Calculated properties

ScSb₂SeS₃Br (space group Cm) / HSE06 (remark: doubtful: it includes the strain energy of another functional's geometry) / E_mix (ref. ScSb₂S₄Br and ScSb₂Se₄Br, both C2/m): -6.168 meV/atom
Mg₂Cd₃Se₅ (space group I4̄m2) / r2SCAN / volume per atom: 27.8 A^3/atom
NiAsS (nickel arsenide sulfide) (space group Pmn2₁) / PBEsol / volume per atom: 15.2 A^3/atom [measured: NiAsS (P213): volume = 15.34 Å³/atom (diffraction)]
NbRuRhAl (space group I4̄m2) / SevenNet-l3i5 (machine-learned potential) / formation energy per atom: -0.71 eV/atom